First-principles data

| formula | symmetry | case | expt. | functional | remark | result |
|---|---|---|---|---|---|---|
| MgTa2Sn | P4/mmm | - | - | HSE06 | - | DOS near E_F (about ±0.2 eV) 0.336 states/eV per atom; average band velocity magnitude at E_F 5.723 10⁵ m/s |
| orthorhombic ScFeO3 | Amm2 | - | ScFeO3 (R3c): ordered moment = 3.71 μB (for Fe, 5 K, neutron powder diffraction) | AM05 | not the ground state | DOS near E_F (about ±0.2 eV) 0.356 states/eV per atom; DOS spin polarization near E_F -42.63 %; highest spin moment of any atom 3.732 Bohr magnetons |
| tetragonal Ti2HfBi | P4/mmm | - | - | HSE12s | - | DOS near E_F (about ±0.2 eV) 0.685 states/eV per atom; average band velocity magnitude at E_F 3.279 10⁵ m/s; arithmetic mean of the Voigt and Reuss shear moduli 63.81 GPa; aggregate Young's modulus Y (VRH) 162.8 GPa; single-crystal elastic constant C11 169.3 GPa; single-crystal elastic constant C12 121.4 GPa |
| rhombohedral BaPdCuGa | R3m | - | - | HSE12s | - | DOS near E_F (about ±0.2 eV) 0.595 states/eV per atom; average band velocity magnitude at E_F 5.473 10⁵ m/s |
| orthorhombic ordered Ta0.5Nb0.5P | Pmm2 | +1.5% biaxial strain in the (010) plane | - | r2SCAN | - | DOS near E_F (about ±0.2 eV) 0.104 states/eV per atom; energy difference ΔE with respect to the unstrained lattice 7.538 meV/atom; ⟨σ_∥⟩ (tension positive) 4.985 GPa |
| hexagonal Y3AgAl5 | P-62m | - | - | LDA | - | DOS near E_F (about ±0.2 eV) 0.363 states/eV per atom |
| hexagonal FeNiP | P-62m | +1.8% shear strain between [11-20] and [0001] | - | MS0 | - | DOS near E_F (about ±0.2 eV) 0.397 states/eV per atom; DOS spin polarization near E_F 13.79 %; highest spin moment of any atom 1.868 Bohr magnetons |
| Mg3Cu3In | R-3m | - | - | LDA | doubtful | DOS near E_F (about ±0.2 eV) 0.316 states/eV per atom |
| cubic CoNi7 | Fm-3m | - | - | PBEsol | doubtful | DOS near E_F (about ±0.2 eV) 1.522 states/eV per atom |
| tetragonal MgScCu2 | P4/mmm | - | - | SCAN | - | DOS near E_F (about ±0.2 eV) 0.504 states/eV per atom; average band velocity magnitude at E_F 6.326 10⁵ m/s |
| hexagonal Ni2B | P63/mmc | on the lattice of Pt2B | - | r2SCAN | - | DOS near E_F (about ±0.2 eV) 0.637 states/eV per atom |
| Co4Si | I4/m | - | - | AM05 | - | DOS near E_F (about ±0.2 eV) 1.333 states/eV per atom; DOS spin polarization near E_F -57.09 %; highest spin moment of any atom 1.182 Bohr magnetons |
| Y2Ir2In | Immm | -3% biaxial strain in the (100) plane | - | PBEsol | - | DOS near E_F (about ±0.2 eV) 0.679 states/eV per atom; energy difference ΔE with respect to the unstrained lattice 20.99 meV/atom; ⟨σ_∥⟩ (tension positive) -5.639 GPa |
| orthorhombic Ti3B4 | Immm | - | - | PBEsol | - | DOS near E_F (about ±0.2 eV) 0.346 states/eV per atom |
| orthorhombic ordered Hf0.75Ti0.25Ir | Imm2 | - | - | WC | - | DOS near E_F (about ±0.2 eV) 0.692 states/eV per atom |
| rhombohedral Ti2CAs | R3m | - | - | PBEsol | - | DOS near E_F (about ±0.2 eV) 0.596 states/eV per atom; average band velocity magnitude at E_F 3.903 10⁵ m/s; arithmetic mean of the Voigt and Reuss shear moduli 78.51 GPa; aggregate Young's modulus Y (VRH) 205.2 GPa; single-crystal elastic constant C11 238.1 GPa; single-crystal elastic constant C12 146.1 GPa |
| rhombohedral PdGaO2 | R-3m | - | - | HSE06 | - | DOS near E_F (about ±0.2 eV) 0.079 states/eV per atom |
| tetragonal TaRh4Al5 | P4/mmm | on the lattice of TaNi4Al5 | - | r2SCAN | - | DOS near E_F (about ±0.2 eV) 0.265 states/eV per atom |
| cubic Hf4N | Pm-3m | -1.5% uniaxial strain along [001] | - | HSE06 | - | DOS near E_F (about ±0.2 eV) 0.769 states/eV per atom; energy difference ΔE with respect to the unstrained lattice 2.312 meV/atom; σ (uniaxial, tension positive) -2.777 GPa |
| Zr2CN | I41/amd | - | - | HISS | - | DOS near E_F (about ±0.2 eV) 0.184 states/eV per atom |
| tetragonal TiPtPd2 | P4/mmm | on the lattice of HfPtPd2 | - | PBEsol | - | DOS near E_F (about ±0.2 eV) 0.496 states/eV per atom; average band velocity magnitude at E_F 2.118 10⁵ m/s; directionally averaged bare plasma frequency 2.486 eV; intraband plasma energy for polarisation parallel to the basal plane 2.545 eV; unscreened plasma frequency along c 2.361 eV; orientationally averaged ρλ figure of merit 38.46 10⁻¹⁶ Ω m² |
| PtAl | P3m1 | - | - | OFR2 | - | DOS near E_F (about ±0.2 eV) 0.373 states/eV per atom |
| rhombohedral Nb3Ta2Mo2 | R-3m | on the lattice of Nb3W2Mo2 | - | WC | - | DOS near E_F (about ±0.2 eV) 0.887 states/eV per atom |
| orthorhombic ordered LuZnAl2Si0.5Ge0.5 | Amm2 | - | - | r2SCAN | - | DOS near E_F (about ±0.2 eV) 0.457 states/eV per atom |
| NbMoRuPt | Pmmm | - | - | LDA | - | DOS near E_F (about ±0.2 eV) 0.759 states/eV per atom; average band velocity magnitude at E_F 5.650 10⁵ m/s |
| hexagonal Ca3PtAl3Sn2 | P-62m | - | - | PBEsol | doubtful: the average over energy may be far from the value at the Fermi level itself, and can even change the other way | DOS near E_F (about ±0.2 eV) 0.361 states/eV per atom |
| MnSi2 | Fm-3m | - | - | LDA | - | DOS near E_F (about ±0.2 eV) 1.106 states/eV per atom; average band velocity magnitude at E_F 3.275 10⁵ m/s; DOS spin polarization near E_F -17.47 %; highest spin moment of any atom 0.927 Bohr magnetons |
| trigonal Sc3As2S | P-3m1 | +3.6% biaxial strain in the (0001) plane, other dimensions held | - | LDA | - | DOS near E_F (about ±0.2 eV) 0.353 states/eV per atom; energy difference ΔE with respect to the unstrained lattice 33.17 meV/atom; ⟨σ_∥⟩ (tension positive) 7.426 GPa |
| 3R-NbS2 | - | +1% biaxial strain in the (0001) plane, other dimensions held | - | LDA (VWN) | - | DOS near E_F (about ±0.2 eV) 0.983 states/eV per atom; average band velocity magnitude at E_F 2.199 10⁵ m/s |
| B2 CoSi | - | +4.5% shear strain between [001] and [110] | - | r2SCAN | - | DOS near E_F (about ±0.2 eV) 0.506 states/eV per atom; average band velocity magnitude at E_F 2.551 10⁵ m/s; DOS spin polarization near E_F -65.34 %; highest spin moment of any atom 0.966 Bohr magnetons; energy difference ΔE with respect to the unstrained lattice 6.744 meV/atom; shear stress component 4.661 GPa |
| orthorhombic YNiB2 | Amm2 | +2.25% uniaxial strain along [100], other dimensions held | - | SCAN+rVV10 | - | DOS near E_F (about ±0.2 eV) 0.547 states/eV per atom; average band velocity magnitude at E_F 2.900 10⁵ m/s; energy difference ΔE with respect to the unstrained lattice 4.191 meV/atom; σ (uniaxial, tension positive) 4.167 GPa |
| Hf2Zr3N4 | P-3m1 | - | - | WC | - | DOS near E_F (about ±0.2 eV) 0.508 states/eV per atom |